With PBE+D3, we obtain for AlBAs2 (R3m) a volume per atom of 19 Å3/atom.

Calculations on TiS2 (Pbcn) with MACE-MPA-0 (machine-learned potential) yield a volume per atom of 19 Å3/atom. In experiments on TiS2 (C2/m), the volume is 39.12 Å³/atom (diffraction).

With PBE, we obtain for Pt (Fm-3m) a volume per atom of 16 Å3/atom. Experiment gives Pt (Fm-3m) a volume of 15.08 Å³/atom (diffraction).

Calculations on TiSiC2 (P-4m2) (-3% biaxial strain in the (110) plane) with LDA yield a volume per atom of 11 Å3/atom.

With PET-OMAD-S (machine-learned potential), we obtain for BaCd3O4 (Pm-3m) a volume per atom of 15 Å3/atom.

With PET-OMAD-S (machine-learned potential), we obtain for VTaNbC3 (I4mm) a volume per atom of 10 Å3/atom.

With revPBE, we obtain for CsCl-type RuAl (+1.6% uniaxial strain along [110]) a volume per atom of 14 Å3/atom. In experiments on unstrained RuAl (Pm-3m), the volume is 13.39 Å³/atom (diffraction).

Calculations on LiMg2P2 (I4/mmm) with MACE-MPA-0 (machine-learned potential) yield a volume per atom of 19 Å3/atom.

With optB86b-vdW, we obtain for Cr3Si-type V3Ge a volume per atom of 13 Å3/atom. In the lab, it shows a volume of 13.61 Å³/atom (diffraction).

Calculations on HfSiC2 (R3m) with MACE-MPA-0 (machine-learned potential) yield a volume per atom of 13 Å3/atom.

Calculations on ε-HfH2 (I4/mmm) with LDA yield a volume per atom of 8 Å3/atom. Experimentally, it has a volume of 8.79 Å³/atom (diffraction).

Calculations on TiO2 (Pnma) with PBEsol yield a volume per atom of 17 Å3/atom. As measured, TiO2 (P42/mnm) has a volume of 10.41 Å³/atom (diffraction).

Calculations on Zn2SSe (P3m1) with PBEsol yield a volume per atom of 21 Å3/atom.

Calculations on lime (CaO) with PBEsol yield a volume per atom of 14 Å3/atom. As measured, CaO (Fm-3m) has a volume of 13.91 Å³/atom (diffraction).

With revPBE, we obtain for L12 ZrIr3 (Pm-3m) a volume per atom of 16 Å3/atom. Experimentally, ZrIr3 (Pm-3m) has a volume of 15.33 Å³/atom (diffraction).

Calculations on B2 CsCl with LDA yield a volume per atom of 31 Å3/atom. Experiment gives CsCl (Pm-3m) a volume of 34.84 Å³/atom (diffraction).